{"compound": "FePS3", "space_group": "C2/m", "method": "rev-vdW-DF2", "largest spin moment on one atom [μB]": 3.090, "expt.": "ordered moment = 4.52 μB (monoclinic layered, single crystal, for Fe, 2 K, single-crystal neutron diffraction)"}
{"compound": "MnBi2Se4", "space_group": "P-1", "method": "r2SCAN", "remark": "not the ground state", "largest spin moment on one atom [μB]": 4.324, "expt.": "MnBi2Se4 (C2/m): ordered moment = 3.45 μB (single crystal, for Mn, 4.2 K, single-crystal neutron diffraction)"}
{"compound": "Ba2YNbO6", "space_group": "Fm-3m", "system": "(110) surface, 11.9 Å film", "method": "PBEsol", "surface energy [J/m2]": 1.3}
{"compound": "diamond (C)", "system": "(111) slab, hydrogen-terminated film, 8.2 Å thick", "method": "PBE+D2", "ionization energy [eV]": 3.7}
{"compound": "AlCu(11-20) surface", "space_group": "P-6m2", "system": "film 6.9 angstroms in thickness", "method": "LDA", "remark": "doubtful: it includes the strain energy of another functional's geometry", "surface energy [J/m2]": 1.3}
{"compound": "α-quartz BeF2(0001) surface", "system": "film 12.2 angstroms in thickness", "method": "r2SCAN", "electron affinity [eV]": 2.2}
{"compound": "Ta2NbC3", "space_group": "P-3m1", "system": "neutral niobium-on-tantalum antisite, vs. pure elements, 24 atoms/cell", "method": "PBE", "remark": "doubtful: it includes the strain energy of another functional's geometry", "formation energy [eV]": 0.0}
{"compound": "BaSrRuO4", "space_group": "I4mm", "system": "(100) surface, 9.7 Å film", "method": "MACE-MPA-0 (machine-learned potential)", "surface energy [J/m2]": 0.9}
{"compound": "SiGe", "space_group": "P3m1", "system": "germanium-site phosphorus, site fraction 1/18", "method": "PBE", "calculated gap between filled and empty levels [eV]": 0.000}
{"compound": "Ta2VC3(10-10) surface", "space_group": "P-3m1", "system": "film 8.1 angstroms in thickness", "method": "PBE", "mean distance to the nearest neighbour [Å]": 2.037, "distance between the film's outermost nuclei [Å]": 6.777, "shortest distance between two atoms [Å]": 1.941}
{"compound": "Na4Br3Cl", "space_group": "Pm-3m", "system": "bromine-site tellurium, 8.33% Te substitution", "method": "rVV10", "net spin moment of the cell [μB]": 1, "largest spin moment on one atom [μB]": 0.387}
{"compound": "Hf4Al2CN", "space_group": "P-3m1", "method": "PET-OMat-S (machine-learned potential)", "bulk modulus [GPa]": 142}